Computed values

compound & symmetry & system & method & remark & result & experiment \\
\hline
Ruddlesden-Popper Sr2TiO4 & I4/mmm & - & revPBE+D3 & of the electrons alone, at long wavelengths & refractive index 2.22; birefringence δ 0.0673 & - \\
Sr(OH)$_{2}$ & Pnma & - & SCAN & - & atomic volume 11.4 Å3/atom & - \\
ZrIrSn & P$\bar{6}$2c & - & OFR2 & - & ΔE$_{f}$ -0.81 eV/atom & - \\
zinc-blende GaAs & F-43m & on the r2SCAN structure & AFQMC & - & atomisation energy per atom 3.40 eV/atom & cohesive energy = 3.18 eV per atom \\
cubic BaTiO$_{3}$ & - & - & vdW-DF-cx & - & a-axis lattice constant 3.978 Å & a = 3.98 Å (E2_1 (perovskite type), listed as cubic, diffraction) \\
jalpaite (Ag$_{3}$CuS$_{2}$) & - & - & r2SCAN+rVV10 & - & atomisation energy per atom 3.42 eV/atom & - \\
orthorhombic PbBr$_{2}$ & - & - & optB88-vdW & - & atomic volume 31.0 Å3/atom & volume = 30.34 Å³/atom (diffraction) \\
zinc-blende GaSb & F$\bar{4}$3m & - & PET-MAD, harmonic, on a structure that the potential relaxed and DFT didn't & - & TO phonon frequency at Γ 221 cm^-1 & zone-centre TO phonon = 230.5 cm⁻¹ (zincblende, 4.2 K, infrared reflection or Raman) \\
orthorhombic ZnSb & - & - & optB86b-vdW & - & longitudinal wave velocity v$_{l}$ 3.78 km/s; transverse speed of sound 2.16 km/s; T$_{Debye}$ 244 K & longitudinal speed of sound = 4.088 km/s (polycrystal, 295 K, ultrasonic pulse-echo), transverse speed of sound = 2.245 km/s (300 K, Hill average of the ultrasonic elastic constants of Balazyuk et al.), Debye temperature = 225 K (orthorhombic, 80 K) \\
corundum-type Mg$_{4}$Nb$_{2}$O$_{9}$ & - & - & PBE & - & clamped-ion dielectric permittivity ε(∞) 4.05 & - \\
Ba$_{2}$HgS$_{5}$ & Pnma & on the r2SCAN+rVV10 structure & CAM-B3LYP & - & calculated smallest valence-to-conduction band separation at the same k-point 5.57 eV & - \\
KAg$_{2}$SbS$_{3}$ & P$\bar{1}$ & - & PBE & - & ΔE$_{f}$ -0.46 eV/atom & - \\
skutterudite CeFe4P12 & - & - & r2SCAN+D3 & - & modulus of elasticity in shear (isotropic) 150 GPa; isotropic modulus of elasticity E 351 GPa; isotropic Poisson's ratio 0.167; stiffness matrix element C11 390 GPa; stiffness matrix element C12 68.3 GPa; stiffness matrix element C13 68.3 GPa & - \\
CoPt3 & Pm-3m & - & HSE06 & - & a-axis lattice constant 3.883 Å & a = 3.831 Å (Cu3Au (L1_2) type, ordered at 700 C) \\
α-BiB$_{3}$O$_{6}$ & - & - & HSEsol & - & atomic volume 11.3 Å3/atom & volume = 11.13 Å³/atom (diffraction) \\
antifluorite K$_{2}$O & - & - & r2SCAN+D3 & - & calculated smallest valence-to-conduction band separation at the same k-point 2.89 eV & - \\